Computed values

WMo (space group Cmmm) (+1.6% biaxial strain in the (100) plane) was studied in EAM (force field), where its atomic volume equals 16.2 Å3/atom.
Within GGA-PBEsol, ZrTaWSi$_{6}$ (space group P2) (uniaxial strain ε = -0.75% along [010]) is found to have a maximum distance from W to its first-shell neighbors of 2.830 Å and an avg. transverse strain ε$_{T}$ of 0.140 %.
Within PBE+D3, InGaAlAs$_{3}$ (space group Imm2) (remark: doubtful: it includes the strain energy of another functional's geometry) is found to have a heat of formation of -0.34 eV/atom.
Al$_{2}$PAs (space group Pmn2$_{1}$) was studied in PET-OMAD-S (machine-learned potential), where its atomic volume equals 21.6 Å3/atom.
Within GGA-PBEsol, NaAg2Br2I (space group P3m1) (+2% biaxial strain in the (11-20) plane) is found to have an a-axis lattice constant of 4.250 Å, a c of 10.18 Å, a mass density of 5.600 g cm⁻³, a mean nearest-neighbour (NN) spacing of 2.880 Å, a shortest Na–neighbor distance in the first coordination shell of 2.941 Å and a maximum distance from Na to its first-shell neighbors of 3.245 Å.
MnPdF$_{4}$ (space group Cmmm) (using the MnNiF$_{4}$ cell parameters) was studied in GGA-PBEsol, where its largest on-site spin moment equals 4.101 μB.
HfSeS (space group P$\bar{3}$m1) was studied in LDA (VWN) (remark: doubtful: the gap is so narrow that the bands may be crossed or inverted), where its theoretical direct band gap equals 0.840 eV.
Cd$_{4}$STe$_{3}$ (space group Pmm2) was studied in PBEsol+D3 (remark: without LO-TO splitting), where its maximum zone-center phonon frequency (no LO-TO splitting) equals 279 cm-1.
Within SCAN, Sc$_{2}$GaAlO$_{6}$ (space group Cm) (uniaxial strain ε = +1.5% along [100]) is found to have a theoretical direct band gap of 3.395 eV.
Within DFT-LDA, Ta$_{2}$Re$_{2}$S$_{7}$Se (space group P3m1) is found to have a density of electronic states g(E) within roughly 0.4 eV on either side of the Fermi level of 0.708 states/eV per atom and a largest on-site spin moment of 0.000 μB.
rock-salt YSb (space group Fm$\bar{3}$m) was studied in PET-OMat-S (machine-learned potential), where its bulk modulus K equals 59 GPa. In the lab, YSb (Fm-3m) shows a bulk modulus of 58 GPa (synchrotron powder X-ray diffraction under pressure).
PbZnSeTe (space group P3m1) (using the PbCdSeTe cell parameters) was studied in GGA-PBE, where its lowest optical phonon frequency at Γ (imaginary shown as negative) equals 32.32 cm-1.
hcp Ta (space group P63/mmc) was studied in PET-OMat-S (machine-learned potential) (remark: without LO-TO splitting), where its maximum zone-center phonon frequency (no LO-TO splitting) equals 182 cm-1.
CsAlO$_{2}$ (space group Fd$\bar{3}$m) was studied in GGA-PBEsol, where its m$_{e}$* equals 0.34 m₀.
NaCoCl$_{3}$ (space group Cmcm) (+0.8% equibiaxial strain in (001)) was studied in GGA-PBE (remark: doubtful: the cell isn't fully relaxed), where its largest on-site spin moment equals 2.502 μB and its direction-averaged in-plane stress σ$_{ip}$ (positive for tension) equals 0.902 GPa.
rhombohedral Bi (space group R-3m) (-1.5% biaxial strain in the (0001) plane) was studied in GGA-PBEsol, where its theoretical band-gap energy equals 0.00 eV. In experiments on unstrained Bi (R-3m), the smallest direct gap is 0.01 eV (0 K, L-point gap of a semimetal, indirect band overlap).
zinc-blende InP (space group F-43m) (+1.2% biaxial strain in the (110) plane) was studied in GGA-PBE, where its E$_{strain}$ equals 2.486 meV per atom and its direction-averaged in-plane stress σ$_{ip}$ (positive for tension) equals 1.435 GPa.
Within GGA-PBEsol, SnSiGe$_{2}$ (space group R3m) is found to have an atomic volume of 24.9 Å3/atom.
Within SevenNet-l3i5 (machine-learned potential), Sn$_{5}$S$_{3}$Te$_{2}$ (space group R$\bar{3}$m) is found to have a polycrystalline shear modulus in the Voigt-Reuss-Hill approximation of 17.34 GPa, a VRH Young's modulus of 46.60 GPa, a c$_{11}$ of 70.30 GPa, a c$_{12}$ of 40.38 GPa, a c$_{13}$ of 40.41 GPa and a c$_{33}$ of 63.89 GPa.
KZnLaH$_{6}$ (space group P3m1) (+3% shear deformation between [0001] and [1$\bar{1}$00]) was studied in GGA-PBE, where its E$_{strain}$ equals 1.012 meV per atom and its shear stress equals 0.915 GPa.
Sr2CuO2Br (space group R-3m) was studied in MACE-MPA-0 (machine-learned potential), where its heat of formation equals -2.21 eV/atom.
Within GGA-PBEsol, hexagonal-diamond Ge (space group P6$_{3}$/mmc) (remark: without LO-TO splitting) is found to have a maximum zone-center phonon frequency (no LO-TO splitting) of 289 cm-1. When it is measured, the highest zone-centre phonon is 299 cm⁻¹ (4-layer polytype, powder, Raman).
Ru$_{7}$Co (space group P4/mmm) (uniaxial strain ε = +1.6% along [001]) was studied in r²SCAN, where its density of electronic states g(E) within roughly 0.2 eV on either side of the Fermi level equals 1.099 states/eV per atom, its E$_{strain}$ equals 3.831 meV per atom and its uniaxial stress σ (positive in tension) equals 5.714 GPa.
Y$_{2}$O$_{3}$ (space group R$\bar{3}$c) (using the In$_{2}$O$_{3}$ cell parameters) was studied in GGA-PBEsol, where its theoretical band-gap energy equals 4.66 eV. Experiment gives unstrained Y2O3 (cubic, Ia-3) a band gap of 5.6 eV.